According to WC, NiAs-type magnesium selenide [P63/mmc] has a volume of 20.9 Å³/atom.

At the r2SCAN level, tetragonal ordered Sn0.25Si0.75 [P-4m2] (+3% [100] uniaxial strain) shows a volume of 23.8 Å³/atom.

At the rVV10 level, α-oxygen (remark: doubtful) shows a volume of 17.3 Å³/atom.

At the PET-OMAD-S (machine-learned potential) level, tetragonal Ge1 Ni1 Pd1 [P4/nmm] shows a volume of 13.3 Å³/atom.

At the optB88-vdW level, monoclinic silicon dioxide (SiO2) [Cc] shows a volume of 13.7 Å³/atom. In experiments on it, the volume is 14.74 Å³/atom (diffraction).

According to SOGGA, rhombohedral Ga3 Li2 Ru1 [R-3m] has a volume of 15.8 Å³/atom.

According to rMS-RPBEl, rhombohedral C6 Hf1 Si5 [R3] (ε_biax = +1.5% in the (0001) plane) has a volume of 11.5 Å³/atom.

At the r²SCAN+SOC level, hexagonal Ge1 S1 Sc2 [P63/mmc] shows a volume of 19.8 Å³/atom.

According to HSE06, trigonal Ga1 In1 O6 Sc2 [P-3m1] (pressurized to 3 GPa) has a volume of 11.9 Å³/atom.

At the r2SCAN level, monoclinic lanthanum diarsenide (LaAs2) [P21/m] shows a volume of 25.0 Å³/atom. Measurements on LaAs2 (Cc) find a volume of 24.90 Å³/atom (295 K, diffraction).

According to r²SCAN+rVV10, 4H-tin(IV) sulfide has a volume of 23.1 Å³/atom.

At the PBEsol level, hexagonal Hg1 Sn1 Sr1 [P63mc] shows a volume of 27.9 Å³/atom.

At the HSE12s level, BaSrAg4Ge2Si2 [Amm2] shows a volume of 21.9 Å³/atom.

At the MACE-MPA-0 (machine-learned potential) level, orthorhombic Pt2 Ti1 [Cmcm] shows a volume of 15.6 Å³/atom.

At the r2SCAN level, rhombohedral O2 Pb1 V1 [R-3m] (+1% [11-20] uniaxial strain) shows a volume of 14.4 Å³/atom.

At the PBEsol level, trigonal Mo1 Nb1 Si2 [P3m1] shows a volume of 15.2 Å³/atom.

According to PBEsol, monoclinic Mg1 Rb2 Se4 Th1 [P2/m] has a volume of 29.8 Å³/atom.

According to optB86b-vdW, trigonal Co2 Fe1 Ir6 [P-31m] (remark: not the ground state) has a volume of 13.4 Å³/atom.

According to PET-OMat-S (machine-learned potential), spinel CdV2O4 (remark: not the ground state) has a volume of 12.4 Å³/atom. In the lab, it shows a volume of 11.74 Å³/atom (diffraction).

According to PBEsol, LaSn2 [P-3m1] has a volume of 29.0 Å³/atom.

At the r²SCAN+D3(BJ) level, KCuO [I4/mmm] (-3% biaxial strain in the (001) plane) shows a volume of 18.2 Å³/atom. In the lab, unstrained KCuO (I4/mmm) shows a volume of 19.82 Å³/atom (diffraction).

At the PBEsol level, LaYMo2B2N2 [P4mm] shows a volume of 13.6 Å³/atom.

At the r²SCAN+rVV10 level, rhombohedral Hg7 Se5 Te2 [R-3m] shows a volume of 24.4 Å³/atom.

At the LDA level, Mg3STe2 [Imm2] shows a volume of 28.5 Å³/atom.